DFT results

| Crystal | Symmetry | Functional | Computed band gap [eV] | measured |
|---|---|---|---|---|
| hauerite (MnS<sub>2</sub>) | Pa-3 | vdW-DF2 | 0.53 | band gap = 2.0 eV (approximate value quoted from Zhou et al.) |